First-principles data

At the rVV10 level, β-oxygen (O) (under biaxial strain of +2% in the (0001) plane, other dimensions fixed) shows a highest spin moment of any atom of 0.646 μB, an E_strain of 0.434 meV per atom and a mean in-plane normal stress in the tension-positive convention of 0.181 GPa.

At the BLYP level, SrVF₆ [R3̄m] shows a highest spin moment of any atom of 0.927 μB.

According to PBEsol+SOC, cesium hexafluoromanganate(IV) [P3̄m1] has a highest spin moment of any atom of 2.694 μB and a largest single-atom μ_orb (magnitude) of 0.024 μB.

According to N12, MgV₂O₄ [I4₁/amd] (external pressure of 10 GPa) has a highest spin moment of any atom of 1.478 μB. When MgV2O4 (I41/amd) at ambient pressure is measured, the ordered moment is 0.7 μB (for V, neutron diffraction).

At the DFT (PBEsol) level, cubic perovskite thallium manganese fluoride (uniaxial strain ε = +2% along [001]) shows a highest spin moment of any atom of 4.479 μB, a magnetocrystalline anisotropy energy (MAE, easy axis positive) of -0.002 meV per atom, a MAE density (easy axis if positive) of -0.021 MJ/m³, a local orbital moment on the most magnetic species of 0.000 μB, an E_strain of 1.202 meV per atom and a uniaxial stress (tension positive) of 1.522 GPa. Experimentally, unstrained TlMnF3 (cubic perovskite, Pm-3m) has an ordered moment of 4.9 μB (for Mn, 4.2 K, neutron diffraction).

According to hybrid DFT (HSE06), CsInVCl₆ [P312] (up-up-down-down spin configuration) has a highest spin moment of any atom of 2.616 μB and an E − E(FM start) of -0.007 meV per V atom.

At the hybrid DFT (HSE06) level, V₄O₅ [I4/m] shows a highest spin moment of any atom of 2.269 μB.

At the PBEsol+SOC level, UGa [Cmmm] (initial space group Cmmm) (remark: doubtful) shows a highest spin moment of any atom of 0.867 μB.

At the LDA+U level, Pu2SOBr2 [P-4m2] shows a highest spin moment of any atom of 4.716 μB.

According to DFT (r2SCAN), RbCuMnTe2 [I-4m2] (+2.4% uniaxial strain along [001]) has a highest spin moment of any atom of 4.314 μB, an E_strain of 1.469 meV per atom and a uniaxial stress (tension positive) of 0.727 GPa.

At the DFT (PBEsol) level, Co₄Si [I4/m] (parallel spin alignment) shows a highest spin moment of any atom of 1.045 μB, a N(E) within ~0.4 eV of EF of 1.315 states/eV per atom and a spin polarization near EF of -31.59 %.

According to PBEsol+SOC, MnF2 [I4/mmm] has a highest spin moment of any atom of 4.567 μB and a largest single-atom μ_orb (magnitude) of 0.001 μB. In the lab, MnF2 (rutile, P42/mnm) shows an ordered moment of 5 μB (for Mn).

According to hybrid DFT (HSE06), BaRuCoO6 [P-31m] has a highest spin moment of any atom of 1.386 μB.

According to PBE0, gadolinium niobate [C2/c] (uniaxial strain ε = +1% along [010]) has a highest spin moment of any atom of 6.939 μB.

At the HLE16 level, C12H20CoN2O12 [C2/m] (at 2 GPa) shows a highest spin moment of any atom of 2.687 μB.

At the PBEsol+SOC level, CrGaB₂O₆ [R3̄] shows a highest spin moment of any atom of 2.803 μB and a largest single-atom μ_orb (magnitude) of 0.031 μB.

At the SOGGA level, CrPtF6 [P-1] (spins alternating (100) planes) (remark: doubtful: the run may have ended in a false, metastable or unconverged electronic or spin state) shows a highest spin moment of any atom of 2.563 μB.

According to hybrid DFT (HSE06), ZrVS₃Se [Pm] (uniaxially strained by +1.5% along [010], zero transverse strain) has a highest spin moment of any atom of 1.183 μB.

According to rev-vdW-DF2, MnPdSeS3 [Cm] has a highest spin moment of any atom of 2.642 μB.

According to DFT (PBEsol), SrMnCl₄ [P2/m] has a highest spin moment of any atom of 4.345 μB.

At the WC level, CdFeC2O6 [R-3] (spins ferromagnetic) shows a highest spin moment of any atom of 3.595 μB.

According to WC, CuGeF₆ [P1̄] has a highest spin moment of any atom of 0.754 μB.

According to DFT (PBEsol), Cs₂RbMnO₄ [Imm2] (↑↑↓) has a highest spin moment of any atom of 1.577 μB and an energy relative to the ferromagnetically initialized state of 0.393 meV per Mn atom.

At the rev-vdW-DF2 level, VZrS₂Se₂ [P3̄m1] (external pressure of 2 GPa) shows a highest spin moment of any atom of 1.014 μB.

At the hybrid DFT (HSE06) level, CoC4N2H4F2 [Cmmm] (remark: not the ground state) shows a highest spin moment of any atom of 2.757 μB.

According to WC, BaMnWO₆ [P312] has a highest spin moment of any atom of 2.683 μB.

According to hybrid DFT (HSE06), Ce₃Pt₄Ge₂Si₂ [Immm] (external pressure of 3 GPa) has a highest spin moment of any atom of 0.973 μB.

According to DFT (LDA), Ag2CoI4 [P-42m] (spins parallel) has a highest spin moment of any atom of 2.230 μB.

According to rMS-RPBEl, Mg₂VO₃ [C2/m] has a highest spin moment of any atom of 2.447 μB.

According to DFT (r2SCAN), CeAuOS [Cmme] has a highest spin moment of any atom of 0.909 μB.

At the HSEsol level, TaVO₄ [Pmc2₁] shows a highest spin moment of any atom of 1.624 μB.

According to DFT (PBEsol), Tl₂MnSnTe₄ [I4̄2m] has a highest spin moment of any atom of 3.973 μB.